DFT results

1. Al2As3B in Imm2, +2.25% shear, axes [001] and [100]: PET-MAD-S 1.6 (machine-learned potential) ΔE vs. the undeformed cell 2.365 meV/atom, shear stress component 1.672 GPa
2. Br6SnTi in Fm-3m: DFT-LDA shear modulus (VRH average) 8.68 GPa, polycrystalline Young's modulus (Hill) 23.84 GPa, C11 78.93 GPa, C12 7.80 GPa, C44 1.41 GPa
3. Au4Ga3Sb in I4/mmm, using the Au4Sn3Sb cell parameters: BEEF-vdW average DOS within approximately ±0.2 eV of the Fermi level 0.426 states/eV per atom
4. Pd3Pb in Pm-3m: EAM (force field) volume per atom 18.2 A^3/atom; vs expt.: volume = 16.16 Å³/atom (diffraction)
5. Ge4TiV in F222, +2.4% equibiaxial strain in (001): revTPSS average DOS within approximately ±0.2 eV of the Fermi level 0.476 states/eV per atom
6. Au3CuIr4Ni2Pt6 in P1, at a pressure of 3 GPa: DFT (r2SCAN) computed band gap 0.00 eV
7. manganese hexafluorozirconate in R-3: CHGNet 0.3.0 (machine-learned potential) (remark: without LO-TO splitting) highest-frequency Γ mode without LO–TO splitting 616 cm^-1
8. La4Ir3Zn in Pmm2, +4.5% uniaxial strain along [100], other dimensions held: DFT (r2SCAN) average DOS within approximately ±0.2 eV of the Fermi level 0.663 states/eV per atom, ΔE vs. the undeformed cell 15.88 meV/atom, σ_uniaxial (tensile > 0) 4.477 GPa
9. Si6TaV2 in C222: r²SCAN+rVV10 average DOS within approximately ±0.2 eV of the Fermi level 0.443 states/eV per atom
10. CoFePdPt in Pmmm: PET-OMat-S (machine-learned potential) formation energy from the elements -0.11 eV per atom
11. ordered Sn0.75Ge0.25Te in P2/c: DFT (PBEsol) average of the 6 shortest interatomic distances from the Te site 3.098 Å
12. Ni2Sc2Zn in Immm: PET-OMAD-S (machine-learned potential) volume per atom 15.3 A^3/atom
13. C10H8I2N2Pt in C2/c, at a pressure of 4 GPa: r²SCAN+D3(BJ) volume per atom 10.8 A^3/atom; vs expt.: C10H8I2N2Pt (C2/c) at ambient pressure: volume = 13.24 Å³/atom (295 K, diffraction)
14. BiCs2I6In in Fm-3m, +3% equibiaxial strain in (111): DFT (PBEsol) ΔE vs. the undeformed cell 3.579 meV/atom, average in-plane normal stress (+ tensile, − compressive) 0.414 GPa
15. stannite CZGSe in I-42m, under uniaxial strain of +1% in the [110] direction: DFT (r2SCAN) cell length a 5.607 Å, length of lattice vector c 11.12 Å, density 5.519 g/cm3, nearest-neighbor distance averaged over all atoms 2.407 Å, shortest center-to-vertex distance in the Ge coordination polyhedron 2.413 Å, maximum distance from Ge to its first-shell neighbors 2.418 Å; vs expt.: unstrained Cu2ZnGeSe4 (stannite, I-42m): a = 5.62, c = 11.06 Å; unstrained Cu2ZnGeSe4 (tetragonal stannite, I-42m): density = 5.5 g/cm³ (observed)
16. ilmenite-type calcium tin oxide, +1.5% shear, axes [0001] and [1-100]: HSE06+BSE refractive index at λ = 589 nm from the Bethe–Salpeter equation 2.012